r2SCAN gives tetragonal GaMnAg₂Te₄ in I4̄, no. 82 a theoretical band gap of 0.00 eV.

HSE06 predicts that triclinic lithium aluminum sulfate in P1, no. 1 has a theoretical band gap of 8.40 eV.

HSE06 gives tetragonal BeLi₂P₄O₁₂ in P4̄2₁c, no. 114 a theoretical band gap of 7.89 eV.

HSE06 gives cubic Pd₃Th₃Sb₄ in I4̄3d, no. 220 a theoretical band gap of 1.15 eV.

DD-r²SCANH with spin-orbit coupling predicts that KTP-type RbGeO₅P has a theoretical band gap of 7.63 eV.

r2SCAN predicts that tetragonal TlHg₂Sr₃ in P4/mmm, no. 123 has a theoretical band gap of 0.00 eV.

HSE06 gives monoclinic TaTlSI₄ in C2, no. 5 a theoretical band gap of 1.85 eV.

DD-r²SCANH with spin-orbit coupling predicts that rhombohedral CaSnB₂O₆ in R3̄c, no. 167 has a theoretical band gap of 7.74 eV.

r2SCAN gives Be3H4F2 in P1 a theoretical band gap of 6.31 eV.

r²SCAN+rVV10 predicts that monoclinic AuLiI₄ in C2/c, no. 15 has a theoretical band gap of 0.57 eV.

r²SCAN+U predicts that rhombohedral Mn₂Cd₃O₅ in R3̄m, no. 166 has a theoretical band gap of 0.00 eV.

GW (G0W0@HSE06) predicts that PbV2O6 in Pnma has a theoretical band gap of 3.95 eV. In the lab, PbV2O6 (Pnma) shows a band gap of 2.6 eV.

evGW0 gives monoclinic ZnMgSi₂P₄ in Pc, no. 7 a theoretical band gap of 2.55 eV.

HSE06 gives NaGeON in Pca21 a theoretical band gap of 4.61 eV.

HSE06 predicts that orthorhombic CdBiO₂Cl in Cmcm, no. 63 has a theoretical band gap of 3.00 eV.

HSE06 gives Tl6SnI10 in P-31c a theoretical band gap of 1.23 eV.